Computed values

Formula & Space group & Case & Method & Remark & Volume [Å³ per atom] & experiment \\
\hline
tetragonal Cu$_{3}$MoTi$_{4}$ & No. 123 & -1.6% [100] uniaxial strain & MACE-MPA-0 (machine-learned potential) & - & 14.9 & - \\
tetragonal Fe$_{2}$CoMn & No. 123 & - & MACE-MPA-0 (machine-learned potential) & - & 11.5 & - \\
hexagonal Co$_{3}$Rh & No. 187 & - & DFT-HSE06 & - & 12.5 & - \\
high-temperature cubic SnNi$_{3}$ & - & - & MACE-MPA-0 (machine-learned potential) & - & 13.0 & volume = 13.37 Å³/atom (diffraction) \\
rhombohedral ordered Cd$_{0.875}$Mg$_{0.125}$S$_{0.875}$Se$_{0.125}$ & No. 160 & - & DFT-PBEsol & - & 24.9 & - \\
V3Ga3Al2 & Pmmm & - & DFT-r2SCAN & - & 14.1 & - \\
rhombohedral BiInS$_{2}$ & No. 166 & - & WC & - & 25.8 & - \\
tetragonal CoIr$_{2}$Zr & No. 123 & -3.6% equibiaxial strain in (100) & DFT-HSE06 & - & 13.9 & - \\
Cs4Ca4AsPSb2 & Aem2 & at 4.5 GPa & PET-OMAD-S (machine-learned potential) & - & 32.5 & - \\
orthorhombic Mg$_{2}$PN$_{3}$ & No. 36 & +2.4% [010] uniaxial strain & DFT-r2SCAN & - & 10.8 & unstrained Mg2PN3 (Cmc21): volume = 10.87 Å³/atom (diffraction) \\
monoclinic Nb$_{7}$Ta$_{2}$ & No. 12 & at 2 GPa & PET-OMAD-S (machine-learned potential) & - & 17.4 & - \\
Mg3Cd2ZnSe6 & P3m1 & - & DFT-PBEsol & - & 26.2 & - \\
hexagonal WN & No. 186 & -0.8% equibiaxial strain in (0001) & PET-OMAD-S (machine-learned potential) & - & 9.9 & unstrained WN (P-6m2): volume = 10.23 Å³/atom (diffraction) \\
tetragonal Rb$_{2}$SCl$_{4}$Br$_{2}$ & No. 139 & - & DFT-PBEsol & - & 27.9 & - \\
triclinic AlAg$_{7}$ & No. 2 & - & GFN1-xTB (tight binding) & - & 18.5 & - \\
orthorhombic Ti$_{2}$Hf$_{2}$N & No. 65 & - & DFT-HSE06 & - & 16.5 & - \\
tetragonal Al$_{4}$Co$_{3}$Rh & No. 123 & +2.25% [001] uniaxial strain & MACE-MPA-0 (machine-learned potential) & - & 12.2 & - \\
tetragonal ordered Cd$_{0.8}$Zn$_{0.2}$S & No. 119 & -1.6% equibiaxial strain in (001) & Stillinger-Weber (force field) & - & 23.3 & - \\
tetragonal CSe$_{2}$ & No. 136 & at 2 GPa & vdW-DF3-opt1 & - & 24.1 & - \\
Sn4SSe2Te & P4/mmm & - & DFT-r2SCAN & - & 28.0 & - \\
tetragonal GaAg$_{8}$ & No. 139 & - & DFT-r2SCAN & - & 17.1 & - \\
MgAl2O4 spinel & Fd-3m & -1% biaxial strain in the (110) plane & DFT-HSE06 & - & 9.3 & unstrained MgAl2O4 (Fd-3m): volume = 9.87 Å³/atom (diffraction) \\
orthorhombic CdPbTe$_{2}$ & No. 38 & - & r2SCAN+rVV10 & - & 32.2 & - \\
tetragonal AlNi$_{4}$Zr$_{5}$ & No. 83 & +0.8% [110] uniaxial strain & DFT-r2SCAN & - & 17.0 & - \\
cubic Cu$_{3}$SrGe$_{4}$O$_{12}$ & No. 204 & +1% equibiaxial strain in (001) & DFT-r2SCAN & - & 9.7 & - \\
rhombohedral AuNi$_{2}$Fe & No. 166 & -0.75% equibiaxial strain in (0001) & DFT-PBEsol & - & 12.5 & - \\
monoclinic Cr$_{2}$Ta$_{2}$Ti$_{2}$C$_{3}$ & No. 12 & - & DFT-r2SCAN & - & 12.0 & - \\
cubic MoNbBa$_{2}$O$_{6}$ & No. 225 & at 5 GPa & MACE-MPA-0 (machine-learned potential) & not the ground state & 14.1 & - \\
hexagonal Mn & No. 194 & at 15 GPa & PET-OMAD-S (machine-learned potential) & - & 9.8 & Mn (I-43m) at ambient pressure: volume = 12.21 Å³/atom (298 K, diffraction) \\
tetragonal Ti$_{2}$YN$_{3}$ & No. 139 & +2% equibiaxial strain in (001) & DFT-r2SCAN & - & 11.6 & - \\
trigonal Sn$_{3}$S$_{2}$Te & No. 164 & - & optB86b-vdW & - & 26.7 & - \\
MgZnSSe & P2/m & at 3 GPa & DFT-r2SCAN & - & 17.6 & - \\